Simulation summary

Q: What does r2SCAN+D3(BJ) give for CuSiSO2 (space group Pmc21)?
A: The lowest zone-center optical phonon frequency (negative if imaginary) is 60.82 1/cm.

Task: estimate the r²SCAN result for SrCu3 (space group R-3m).
Answer: basal-plane ρλ 11.44 10⁻¹⁶ Ω m² and out-of-plane (c-axis) ρλ product 44.34 10⁻¹⁶ Ω m²

Task: estimate the HSE03+SOC result for Sr3Ca3CoCu2Al3 (space group #8) (P = 1 GPa).
Answer: DOS near E_F (about ±0.4 eV) 0.755 states/eV per atom

Q: What does r2SCAN+D4 give for CaMgPO4F (space group #15) (+1.12% shear deformation between [100] and [010])?
A: The theoretical E_g^dir is 6.598 eV.

Task: estimate the HSE result for hafnium monosilicide (space group #63) (in the TiSi lattice).
Answer: theoretical band gap E_g 0.00 eV

Task: estimate the HSE result for silver thiophosphate (space group #121).
Answer: theoretical E_g^dir 2.459 eV
In the lab, Ag3PS4 (Pmn21) shows a band gap of 2.43 eV (powder, diffuse reflectance).

Q: What does r²SCAN give for β-iron monoboride (remark: without LO-TO splitting)?
A: The highest-frequency Γ mode without LO–TO splitting is 804 1/cm.

Q: What does r²SCAN give for Cu2HgPbS4 (space group #121) (remark: doubtful; metallic, and in good metals electrons carry most of the heat; the lattice part leaves out scattering by electrons, so may be too high)?
A: The isotropic average of the lattice thermal conductivity tensor at 300 K is 1.648 W/mK, the 300 K lattice thermal conductivity (LTC) transverse to the c axis is 1.951 W/mK, the c-axis component of the lattice thermal conductivity tensor at 300 K is 1.042 W/mK and the mean phonon thermal conductivity κ_ph at 300 K, excluding phonon-isotope scattering is 1.654 W/mK.

Task: estimate the WC result for TiIrAgAl6 (space group P4mm).
Answer: DOS near E_F (about ±0.2 eV) 0.398 states/eV per atom

Task: estimate the AM05+SOC result for Zn4LaCd (space group #123).
Answer: theoretical band gap E_g 0.00 eV

Q: What does HSE give for Ti2CoAl3 (space group #166) (P = 4 GPa) (remark: without LO-TO splitting)?
A: The highest-frequency Γ mode without LO–TO splitting is 566 1/cm.

Task: estimate the HSE result for CdCu (space group #187) (remark: doubtful: it includes the strain energy of another functional's geometry).
Answer: ΔH_f 0.09 eV per atom

Q: What does GGA-PBEsol give for cubic perovskite CsYbCl3 (space group Pm-3m) (+2.4% uniaxial strain along [110], other dimensions held)?
A: The E_strained − E_unstrained is 2.468 meV atom⁻¹.

Q: What does PET-OMAD-S (machine-learned potential) give for sodium yttrium oxide (space group #160)?
A: The atomic volume is 14.2 Å³/atom.
In the lab, NaYO2 (C2/c) shows a volume of 13.62 Å³/atom (diffraction).

Task: estimate the LDA result for AgCuHgSiSe4 (space group #82).
Answer: lowest zone-center optical phonon frequency (negative if imaginary) 27.40 1/cm

Q: What does HISS give for Pt2CoAl3 (space group #123) (-0.75% strain applied along the [110] axis)?
A: The DOS near E_F (about ±0.2 eV) is 0.193 states/eV per atom.

Q: What does r²SCAN give for η-Ti3N2 (space group R-3m)?
A: The lowest zone-center optical phonon frequency (negative if imaginary) is 122.2 1/cm.

Task: estimate the r²SCAN result for CaNi3 (space group #166).
Answer: ΔH_f -0.03 eV per atom

Q: What does HSE give for TaNb3Ni2 (space group #38)?
A: The ΔH_f is -0.07 eV per atom.

Task: estimate the GGA-PBEsol result for K2ZnZrS4 (space group #10).
Answer: conduction-band effective mass 0.50 m₀

Task: estimate the HISS+SOC result for Sr2AlO3H (space group I4mm) (-3% biaxial strain in the (110) plane).
Answer: theoretical E_g^dir 6.797 eV

Task: estimate the HSE result for VNbCN (space group #129).
Answer: theoretical band gap E_g 0.00 eV

Task: estimate the r²SCAN result for In3GaSb4 (space group #166).
Answer: atomic volume 27.0 Å³/atom

Q: What does HSE give for Ni5Pd3Ag2 (space group C2) (remark: doubtful: the cell isn't fully relaxed)?
A: The DOS near E_F (about ±0.4 eV) is 0.279 states/eV per atom, the spin polarization ratio near the Fermi energy is -13.77 % and the largest atomic spin magnetic moment is 1.028 μ_B.

Task: estimate the LDA result for Mg3Zn2Te5 (space group I-4m2) (remark: doubtful: it includes the strain energy of another functional's geometry).
Answer: ΔH_f -0.63 eV per atom

Task: estimate the LDA result for Zr2VN3 (space group #12).
Answer: magnetic moment 0.20 μB/atom

Task: estimate the r2SCAN+D4 result for Sr2BiSbO6 (space group #12).
Answer: mean clamped-ion dielectric constant 4.602 and long-wavelength refractive index n_∞ averaged over polarisation directions 2.145

Q: What does HSE give for AgCuZnGeS4 (space group I-4)?
A: The theoretical band gap E_g is 1.61 eV.

Task: estimate the SevenNet-0 (machine-learned potential) result for Ba2ScAsS6 (space group #225).
Answer: Voigt-Reuss-Hill Poisson ratio ν_VRH 0.334, longitudinal acoustic velocity (polycrystalline average) 4.710 km/s, aggregate shear-wave velocity V_S 2.351 km/s and Θ_D (elastic) 271.5 K

Task: estimate the r2SCAN+rVV10 result for CuNi2AuN (space group #123).
Answer: DOS near E_F (about ±0.2 eV) 0.476 states/eV per atom

Task: estimate the HSE result for Sc2In3AlN6 (space group #65).
Answer: ΔH_f -0.67 eV per atom

Task: estimate the GGA-PBEsol result for Pb2MgN6C6O6 (space group #148) (remark: doubtful: the cell isn't fully relaxed).
Answer: incompressibility 70 GPa